Calculated properties

Compound	Space group	Method	Remark	Result	observed
Co2Be2Si	I4/mmm	r2SCAN	-	maximum on-site magnetic moment 0.39 μB; magnetization 0.00 T; abs(P(E$_{F}$)) 0.0 %; min(E$_{non}$-FM) − E$_{FM}$ -3 meV per magnetic atom	-
Ra3MnS5	P63/m	r2SCAN+rVV10	-	maximum on-site magnetic moment 4.38 μB; magnetization 0.00 T; min(E$_{non}$-FM) − E$_{FM}$ -65 meV per magnetic atom	-
FeRuP	Pnma	r2SCAN	-	maximum on-site magnetic moment 2.99 μB; magnetization 0.90 T; abs(P(E$_{F}$)) 39 %; min(E$_{non}$-FM) − E$_{FM}$ 60 meV per magnetic atom	-
Pd$_{3}$Fe	P6$_{3}$/mmc, no. 194	r2SCAN	-	maximum on-site magnetic moment 3.55 μB; magnetization 0.87 T; abs(P(E$_{F}$)) 41 %; min(E$_{non}$-FM) − E$_{FM}$ 88 meV per magnetic atom	Pd3Fe (Pm-3m): saturation moment per atom 1.09 μB (experimental moment per formula unit); Pd3Fe (Pm-3m): ordered moment 3 μB (for Fe, atomically ordered, neutron diffraction)
Ba2Mn3CoAs4	C2/m	r2SCAN	-	maximum on-site magnetic moment 3.85 μB; magnetization 0.00 T; abs(P(E$_{F}$)) 0.0 %	-
Ti$_{3}$AsTe$_{2}$	R-3m, no. 166	r2SCAN+rVV10	-	maximum on-site magnetic moment 1.11 μB; magnetization 0.00 T; abs(P(E$_{F}$)) 0.0 %; min(E$_{non}$-FM) − E$_{FM}$ -77 meV per magnetic atom	-
CrMn$_{3}$Cd$_{2}$O$_{8}$	R-3, no. 148	r2SCAN	the magnetic order is undecided	maximum on-site magnetic moment 3.28 μB; magnetization 0.50 T; min(E$_{non}$-FM) − E$_{FM}$ 0.0 meV per magnetic atom	-
Zr$_{5}$Sb$_{3}$	P6$_{3}$/mcm, no. 193	r2SCAN	-	maximum on-site magnetic moment 0.22 μB; magnetization 0.09 T; abs(P(E$_{F}$)) 23 %	-
Ba3Co2Si2F4	I4/mmm	r2SCAN	-	maximum on-site magnetic moment 0.98 μB; magnetization 0.11 T; abs(P(E$_{F}$)) 12 %; min(E$_{non}$-FM) − E$_{FM}$ 0.0 meV per magnetic atom	-
NiCoFe2Se8	P21/c	r2SCAN+rVV10	-	maximum on-site magnetic moment 1.14 μB; magnetization 0.00 T; abs(P(E$_{F}$)) 0.0 %; min(E$_{non}$-FM) − E$_{FM}$ -23 meV per magnetic atom	-
MnCs$_{2}$O$_{2}$	I4/mmm, no. 139	HSE06	-	maximum on-site magnetic moment 3.46 μB; magnetization 0.00 T	-
Cu$_{2}$IO$_{6}$	C2/m, no. 12	r2SCAN+rVV10	the magnetic order is undecided	maximum on-site magnetic moment 0.85 μB; magnetization 0.33 T; abs(P(E$_{F}$)) 100 %; min(E$_{non}$-FM) − E$_{FM}$ 5 meV per magnetic atom	-
Mn$_{4}$NCl$_{5}$	I-4, no. 82	r2SCAN+U+rVV10	-	maximum on-site magnetic moment 3.91 μB; magnetization 0.00 T; min(E$_{non}$-FM) − E$_{FM}$ -77 meV per magnetic atom	-
Fe$_{9}$LaSi$_{4}$	I4/mcm, no. 140	r2SCAN	the magnetic order is undecided	maximum on-site magnetic moment 2.57 μB; magnetization 1.33 T; abs(P(E$_{F}$)) 5 %	-
RbCr3O8	P-3	r2SCAN+U	the magnetic order is undecided	maximum on-site magnetic moment 2.32 μB; magnetization 0.19 T; min(E$_{non}$-FM) − E$_{FM}$ 0.0 meV per magnetic atom	-
Ni$_{5}$LaH$_{6}$	P3m1, no. 156	r2SCAN	the magnetic order is undecided	maximum on-site magnetic moment 0.34 μB; magnetization 0.10 T; abs(P(E$_{F}$)) 3 %	-
MnSb$_{2}$O$_{6}$	P-31m, no. 162	r2SCAN	-	maximum on-site magnetic moment 4.32 μB; magnetization 0.00 T; min(E$_{non}$-FM) − E$_{FM}$ -7 meV per magnetic atom	saturation moment per atom 0.5444 μB (powder, in a saturating field, 2.4 K, pulsed-field magnetisation up to 25 T); MnSb2O6 (trigonal chiral P321): ordered moment 4.6 μB (for Mn, 2.6 K, neutron powder diffraction)
Dy2CoRuO6	P21/c	r2SCAN	4f moments left out	maximum on-site magnetic moment 2.49 μB; magnetization 0.00 T; min(E$_{non}$-FM) − E$_{FM}$ -31 meV per magnetic atom	-
NiAs-type CrSe	P6$_{3}$/mmc, no. 194	r2SCAN	-	maximum on-site magnetic moment 3.71 μB; magnetization 1.21 T; abs(P(E$_{F}$)) 100 %; min(E$_{non}$-FM) − E$_{FM}$ 27 meV per magnetic atom	ordered moment 2.9 μB (powder, for Cr, in the basal plane, neutron diffraction)
Cr$_{3}$MgS$_{4}$	C2/c, no. 15	r2SCAN	-	maximum on-site magnetic moment 3.36 μB; magnetization 0.00 T; min(E$_{non}$-FM) − E$_{FM}$ -66.2 meV per magnetic atom	-
Co$_{5}$Li$_{3}$O$_{10}$	C2/m, no. 12	r2SCAN+U	-	maximum on-site magnetic moment 1.02 μB; magnetization 0.00 T; min(E$_{non}$-FM) − E$_{FM}$ -18 meV per magnetic atom	-
IrScCaO$_{6}$	P2$_{1}$, no. 4	r2SCAN+rVV10	-	maximum on-site magnetic moment 0.62 μB; magnetization 0.00 T; abs(P(E$_{F}$)) 0.0 %; min(E$_{non}$-FM) − E$_{FM}$ -13 meV per magnetic atom	-
MnZr$_{5}$Sb$_{3}$	P-62m, no. 189	r2SCAN	-	maximum on-site magnetic moment 3.39 μB; magnetization 0.00 T; abs(P(E$_{F}$)) 0.0 %; min(E$_{non}$-FM) − E$_{FM}$ -17 meV per magnetic atom	-
Zr$_{5}$Mg$_{3}$	I4/mmm, no. 139	r2SCAN	-	maximum on-site magnetic moment 0.25 μB; magnetization 0.00 T; abs(P(E$_{F}$)) 0.0 %; min(E$_{non}$-FM) − E$_{FM}$ -0.4 meV per magnetic atom	-
MnBr2	Cm	r2SCAN+rVV10	-	maximum on-site magnetic moment 4.44 μB; magnetization 0.36 T; min(E$_{non}$-FM) − E$_{FM}$ -32 meV per magnetic atom	MnBr2 (CdI2 type, P-3m1): ordered moment 5 μB (for Mn)
MoCsP$_{2}$S$_{7}$	C2, no. 5	r2SCAN	-	maximum on-site magnetic moment 1.92 μB; magnetization 0.00 T; min(E$_{non}$-FM) − E$_{FM}$ -29 meV per magnetic atom	-
Cr$_{2}$FeLiO$_{8}$	P-4, no. 81	r2SCAN	-	maximum on-site magnetic moment 3.60 μB; magnetization 0.00 T; min(E$_{non}$-FM) − E$_{FM}$ -21 meV per magnetic atom	-
ZrCdZn	P63/mmc	r2SCAN	the magnetic order is undecided	maximum on-site magnetic moment 0.16 μB; magnetization 0.06 T; abs(P(E$_{F}$)) 13 %; min(E$_{non}$-FM) − E$_{FM}$ 3.1 meV per magnetic atom	-
Fe2W3O12	Pm	r2SCAN+U	-	maximum on-site magnetic moment 4.03 μB; magnetization 0.00 T; min(E$_{non}$-FM) − E$_{FM}$ -3 meV per magnetic atom	-
AlCoFe	P-3m1, no. 164	r2SCAN	-	maximum on-site magnetic moment 2.91 μB; magnetization 1.19 T; abs(P(E$_{F}$)) 41 %; min(E$_{non}$-FM) − E$_{FM}$ 6 meV per magnetic atom	-
LiGd4O2N3	C2/m	r2SCAN	-	maximum on-site magnetic moment 6.86 μB; magnetization 0.00 T; min(E$_{non}$-FM) − E$_{FM}$ -2 meV per magnetic atom	-
LiYbSn	P-6m2	r2SCAN	-	maximum on-site magnetic moment 0.26 μB; magnetization 0.01 T; abs(P(E$_{F}$)) 32 %; min(E$_{non}$-FM) − E$_{FM}$ -8 meV per magnetic atom	-